r²SCAN+D4 gives cubic GaN a theoretical electronic band gap of 2.24 eV. In the lab, GaN (F-43m) shows a band gap of 3.23 eV (zincblende, 298 K). PBE+D3(BJ) predicts that β-LiAl (+2% uniaxial deformation along [001]) has a min. optical phonon freq. at Γ (imag. as negative) of 285.7 cm^-1. PBE+D3 gives Mg3Zn2O5 (No. 139) a theoretical electronic band gap of 2.13 eV. MACE-MPA-0 (machine-learned potential) gives RhCd2 (No. 123) (ε_biax = +1.6% in the (001) plane, all other strains zero) (remark: without LO-TO splitting) a top zone-centre optical mode of 178 cm^-1. GLLB-SC gives BaSrTi2O6 (No. 107) (+5.4% [100]/[001] shear strain) (remark: doubtful: the cells may differ in a second way, such as a distortion that only some of them made, so their differences needn't come from the stated change) a theoretical minimum vertical band gap of 4.055 eV. Experiment gives BaSrTi2O6 (alloy, Pm-3m) a smallest direct gap of 3.96 eV (film, optical transmittance). PBE gives Sc3InN4 (P21/m) (+1.5% uniaxial strain along [100], other dimensions held) an electron effective mass of 0.45 m_0. PBEsol predicts that GaAlP2 (No. 160) (R3m ordering, 12% unlike pairs) (remark: doubtful: it includes the strain energy of another functional's geometry) has an energy relative to the R3m ordering with 25% unlike pairs of -0.776 meV/atom. optB86b-vdW predicts that TaCrN2 (P4/mmm) has a magnetic moment of 0.57 Bohr magnetons per atom. vdW-DF-cx gives TaNbN2 (No. 187) (remark: doubtful) a density of states within about 0.2 eV of the Fermi energy of 0.066 states/eV per atom. PBEsol predicts that FeCo2Ni (No. 25) has an atomic volume of 10.5 Å³ per atom. GW (G0W0@PBE) predicts that LiH (No. 225) ((001) in-plane biaxial strain of +2%) has a theoretical electronic band gap of 4.63 eV. LDA gives Re2SSeTe2 (No. 156) a theoretical electronic band gap of 0.00 eV. r2SCAN predicts that YScPb (No. 139) ((001) in-plane biaxial strain of -1.5%) has a density of states within about 0.2 eV of the Fermi energy of 1.182 states/eV per atom, a strain energy per atom of 5.553 meV/atom and a mean in-plane stress (negative in compression) of -2.260 GPa. LDA gives Li3Cd (No. 225) (using the Li3Pt cell parameters) (remark: without LO-TO splitting) a top zone-centre optical mode of 498 cm^-1. SevenNet-l3i5 (machine-learned potential) gives HfMo2TiO8 (P2/m) (+1.5% uniaxial strain along [001]) a strain energy per atom of 0.887 meV/atom and a longitudinal stress in uniaxial tension (+) or compression (−) of 1.604 GPa. MACE-MPA-0+D3(BJ) (machine-learned potential) predicts that Cd2SnZnO4 (No. 6) ((001) in-plane biaxial strain of -1.2%) has a strain energy per atom of 1.508 meV/atom and a mean in-plane stress (negative in compression) of -1.328 GPa. PBE gives TiMn2B6 (No. 166) a magnetic moment of 0.45 Bohr magnetons per atom. SevenNet-l3i5 (machine-learned potential) gives full-Heusler AlTaFe2 (Fm-3m) a K_0 of 259 GPa. PBE predicts that fcc Au has a density of states within about 0.2 eV of the Fermi energy of 0.286 states/eV per atom, a mean Fermi velocity ⟨v_F⟩ of 13.59 10⁵ m/s, a Voigt–Reuss–Hill shear modulus of 23.70 GPa, an isotropic Young's modulus in the Voigt–Reuss–Hill (VRH) scheme of 67.32 GPa, an elastic stiffness coefficient c11 of 155.8 GPa and an elastic stiffness coefficient c12 of 133.8 GPa. In experiments on it, the shear modulus is 27.9 GPa (polycrystal, cast block, average over directions, torsion), the Young's modulus is 79 GPa (fcc, 293 K, annealed), the C11 is 186 GPa (fcc) and the C12 is 157 GPa (single crystal, 298 K, adiabatic). HSEsol predicts that La2ScInO6 (No. 14) (ε_biax = +2.4% in the (001) plane, all other strains zero) has a theoretical minimum vertical band gap of 5.656 eV. LDA predicts that Sc2In2GaN5 (No. 160) ((0001) in-plane biaxial strain of +0.5%) has a theoretical electronic band gap of 0.91 eV. PBEsol predicts that LiCuBi2S6 (No. 146) ((0001) in-plane biaxial strain of +2.4%) has an atomic volume of 21.4 Å³ per atom. r2SCAN gives ScNi2O4 (No. 2) a magnetic moment of 0.14 Bohr magnetons per atom. LDA predicts that CsCl-type CaCd has a density of states within about 0.2 eV of the Fermi energy of 0.680 states/eV per atom and a mean Fermi velocity ⟨v_F⟩ of 6.747 10⁵ m/s.